Calculated properties

HfMnGa (space group P63/mmc) was studied in r²SCAN, where its ratio of absorption cross-section to particle volume for a small sphere suspended in water at wavelengths of 400 to 700 nm equals 14 μm²/μm³ and its ratio of absorption cross-section to particle volume for a small sphere suspended in water at wavelengths of 700 to 1350 nm equals 3.9 μm²/μm³.

Within r²SCAN, La2B3C2 (space group Cmmm) is found to have an average Bader volume of La of 20.6 Å³, an average Bader volume of B of 7.9 Å³ and an average Bader volume of C of 16.8 Å³.

maricite-type AgMnVO4 was studied in r2SCAN+U, where its Ag 4d electron count per atom (filled states) equals 9.9, its Ag 4d-band center vs. VBM (occupied states) equals -2.03 eV, its Mn 3d electron count per atom (filled states) equals 5.1, its Mn 3d-band center vs. VBM (occupied states) equals -2.54 eV, its V 3d electron count per atom (filled states) equals 3.0 and its V 3d-band center vs. VBM (occupied states) equals -4.40 eV.

Within r2SCAN+rVV10, C16H10Cl4O6Zn (space group P-1, no. 2) is found to have a stiffness matrix element C24 of -2.9 GPa, a stiffness matrix element C25 of -2.0 GPa, a stiffness matrix element C26 of -2.6 GPa, a stiffness matrix element C34 of -2.7 GPa, a stiffness matrix element C35 of 0.8 GPa and a stiffness matrix element C36 of 1.2 GPa.

Within r²SCAN, K2TlLaF8 (space group P2/m, no. 10) is found to have a La-site Vzz of 5.68 ×10²¹ V/m², an EFG asymmetry parameter η at the La site of 0.30, a magnitude of the La quadrupole coupling constant of 28.3 MHz and a maximum lanthanum nuclear quadrupole resonance (NQR) frequency of 6.00 MHz.

Within r²SCAN, ScRuAs (space group Ima2) is found to have a scandium 3d density of states at the Fermi energy per eV per scandium atom of 0.34, a ruthenium 4d density of states at the Fermi energy per eV per ruthenium atom of 0.49, an arsenic 4s density of states at the Fermi energy per eV per arsenic atom of 0.010 and an arsenic 4p density of states at the Fermi energy per eV per arsenic atom of 0.11.

K2Tl3NpO6 (space group C2/m, no. 12) was studied in r²SCAN, where its calculated smallest valence-to-conduction band separation at the same k-point equals 0.87 eV and its calculated SOC-corrected band gap equals 0.74 eV.

Within r²SCAN, Ba2Pd2Si (space group Fdd2, no. 43) is found to have a Fermi-level density of states of 0.10 per eV per atom.

C12H10MnN4O10 (space group C2/c, no. 15) was studied in r2SCAN+rVV10, where its stiffness matrix element C46 equals -3.0 GPa.

Within r2SCAN shifted to the HSE06 gap, CaMg3O4 (space group Pmmm, no. 47) is found to have a refractive index for 589 nm light polarised parallel to the a-axis of 1.77, a refractive index nb at 589 nm of 1.78 and a real part of the refractive index for E ∥ c at 589 nm of 1.77.

Cu6Au5Ga (space group Cmmm, no. 65) was studied in r²SCAN, where its product of resistivity and electron mean free path along the least favourable axis equals 9.99 ×10⁻¹⁶ Ω m².

Within r²SCAN, NiPt12Cu6 (space group R-3, no. 148) is found to have a Fermi-level density of states of 0.74 per eV per atom.

Within r2SCAN + spin-orbit coupling, TlSbF6 (space group R-3m) is found to have a band gap Eg including spin-orbit coupling (r2SCAN) of 4.86 eV.

Within r2SCAN+rVV10, TbOI (space group P4/nmm, no. 129) is found to have an energy spacing of the two uppermost valence bands of 0.00 eV.

Within r²SCAN, BaPd12B6 (space group R-3m, no. 166) is found to have a CIELAB lightness L* of 78, a CIELAB a* of -1, a colour coordinate b* of 4 and a C* of 4.

Within r2SCAN+U, K2PaPuO6 (space group P4/mmm) is found to have an average Bader volume of K of 18.5 Å³, an average Bader volume of Pa of 15.5 Å³, an average Bader volume of Pu of 14.7 Å³ and an average Bader volume of O of 15.5 Å³.

Within r²SCAN, CsCl-type YbPd is found to have an enthalpy of formation of -0.8 eV per atom. When it is measured, the formation enthalpy is -132 kJ/mol (Knudsen effusion mass loss and mass spectrometry).

Within r2SCAN+rVV10, C16H17CuNO4S (space group P-1) is found to have a magnitude of the Cu quadrupole coupling constant of 89.3 MHz, a maximum copper nuclear quadrupole resonance (NQR) frequency of 44.6 MHz, a S-site Vzz of -23.6 ×10²¹ V/m², an EFG asymmetry parameter η at the S site of 0.77, a magnitude of the S quadrupole coupling constant of 39.6 MHz and a maximum sulfur nuclear quadrupole resonance (NQR) frequency of 21.6 MHz.

C6H4ClIO (space group P21/c, no. 14) was studied in r²SCAN, where its Eg (r2SCAN, no SOC) equals 3.52 eV.

Within r²SCAN, Pt6CuZn5 (space group Immm, no. 71) is found to have an average Bader volume of Pt of 18.0 Å³, an average Bader volume of Cu of 10.4 Å³ and an average Bader volume of Zn of 10.0 Å³.

ScSn (space group Pnma, no. 62) was studied in r²SCAN, where its imaginary part of the dielectric constant due to interband transitions at 3 eV equals 15 and its imaginary part of the dielectric constant due to interband transitions at 5 eV equals 12.

Na2Co(CO3)(SO4) (space group P21, no. 4) was studied in HSE, where its calculated bandgap energy equals 4.5 eV.

K6Hg2O (space group Fm-3m, no. 225) was studied in r²SCAN, where its Drude plasma energy ħΩ_p equals 2.28 eV, its root mean square (RMS) electron velocity on the Fermi surface equals 3.57 ×10⁵ m/s and its resistivity–mean free path product (ρλ) equals 34.4 ×10⁻¹⁶ Ω m².

Within r²SCAN, CaY3Pt4 (space group I4/mmm, no. 139) is found to have an energy width ΔE of the hyperbolic window of 0.00 eV and an average imaginary part of the interband relative permittivity (800–2500 nm) of 7.5.